formula; space group; case; method; remark; result; measured
FeScO₂Cl₂; -; ultrathin sheet; DFT-PBEsol; not the ground state; computed E_g 0.00 eV; -
ordered Nb₀.₅Ta₀.₅SSe; No. 156; (0001) in-plane biaxial strain of +3%; DFT (r2SCAN); -; electronic DOS in a window of about ±0.2 eV centered on the Fermi energy 0.843 states/eV per atom; -
ZnCdTe2; I-42d; -; MACE-MPA-0 (machine-learned potential); -; average volume per atom 33.1 Å3/atom; -
layered perovskite distrontium ruthenate; No. 139; (001) in-plane biaxial strain of -0.8%; DFT-PBE; -; "electronic DOS in a window of about ±0.2 eV centered on the Fermi energy 0.465 states/eV per atom; spin polarization around the Fermi energy 9.41 %; largest single-site spin moment (m_max) 0.182 μB; E(ε) − E(0) 1.756 meV/atom; mean biaxial stress (tension positive) -2.577 GPa"; -
YCo₂F₈; No. 121; -; DFT (r2SCAN); -; largest single-site spin moment (m_max) 3.030 μB; -
rubidium cadmium fluoride; No. 221; (110) in-plane biaxial strain of -2.25%; DFT-PBE; without LO-TO splitting; highest optical phonon frequency at Γ 443 cm⁻¹; -
Hf₃SiO₈; No. 71; uniaxially strained by -1.6% along [010]; DFT-PBE; -; "E(ε) − E(0) 4.170 meV/atom; applied uniaxial stress (σ > 0 for tension) -7.035 GPa"; -
Pd₆Ge₂Si; No. 174; (0001) in-plane biaxial strain of -3.6%; DFT (r2SCAN); -; "electronic DOS in a window of about ±0.2 eV centered on the Fermi energy 0.223 states/eV per atom; E(ε) − E(0) 17.69 meV/atom; mean biaxial stress (tension positive) -5.705 GPa"; -
ordered HgSe₀.₅Te₀.₅; No. 156; with the lattice vectors of Cd₂SeTe; PET-OMat-S (machine-learned potential); without LO-TO splitting; highest optical phonon frequency at Γ 154 cm⁻¹; -
Cu2InAlO4; C2/m; -; DFT-PBE; -; compression modulus 139 GPa; -
RuCoCuAl₃; No. 38; +2.4% [100] uniaxial strain, lateral dimensions fixed; DFT-PBE; -; "electronic DOS in a window of about ±0.2 eV centered on the Fermi energy 0.454 states/eV per atom; spin polarization around the Fermi energy -11.28 %; largest single-site spin moment (m_max) 0.526 μB; E(ε) − E(0) 4.892 meV/atom; applied uniaxial stress (σ > 0 for tension) 5.345 GPa"; -
BiScSTe2; -; sheet, +1% biaxial strain in its plane; DFT (r2SCAN); -; computed smallest direct gap 1.145 eV; -
ordered Hf₀.₇₅Ti₀.₂₅B; No. 65; pressurized to 3 GPa; DFT-PBEsol; -; electronic DOS in a window of about ±0.2 eV centered on the Fermi energy 0.521 states/eV per atom; -
PbIn₂O₄; No. 9; -; DFT-PBE; -; "mass per unit volume 6.085 g/cm^3; mean NN distance 2.102 Å; unit-cell edge length a 5.806 Å; unit cell dimension b 10.41 Å; cell parameter along the c axis 9.040 Å; lattice angle β of the conventional cell 90.03 °"; -
Nb₅B₆; No. 65; -; DFT (r2SCAN); -; average volume per atom 10.8 Å3/atom; -
In₄GaAlP₆; No. 8; +3% [100] uniaxial strain, lateral dimensions fixed; hybrid DFT (HSE06); -; computed E_g 1.69 eV; -
HfTi₂O₆; No. 21; with the lattice vectors of GeTi₂O₆; DFT (r2SCAN); -; computed E_g 4.55 eV; -
2H-aluminum nitride; -; (10-10) in-plane biaxial strain of -2.4%; WC; -; average electron effective mass 0.30 m₀; -
W3MoO12; R-3; -; DFT-PBE; without LO-TO splitting; highest optical phonon frequency at Γ 995 cm⁻¹; -
Ca3SiO; Imma; -2% biaxial strain in the (001) plane; DFT-PBE; -; average volume per atom 20.5 Å3/atom; unstrained Ca3SiO (Pnma): volume 20.98 Å³/atom (diffraction)
LiAg5Pb2; Pm; -; PET-MAD-S 1.6 (machine-learned potential); -; "Hill shear modulus 16.40 GPa; Hill Young's modulus E_H 45.05 GPa"; -
ordered Cs₀.₅Rb₀.₅Cl₀.₇₅Br₀.₂₅; No. 99; (100) in-plane biaxial strain of +1.6%; PET-MAD-S 1.6 (machine-learned potential); -; "E(ε) − E(0) 1.754 meV/atom; mean biaxial stress (tension positive) 0.478 GPa"; -
CrTiHfN₃; No. 156; -; DFT-PBEsol; -; ΔE_f -1.48 eV atom⁻¹; -
MgCo₆Ge₃Si₃; No. 187; pressurized to 3 GPa; DFT-PBE; -; ΔV/V -1.655 %; -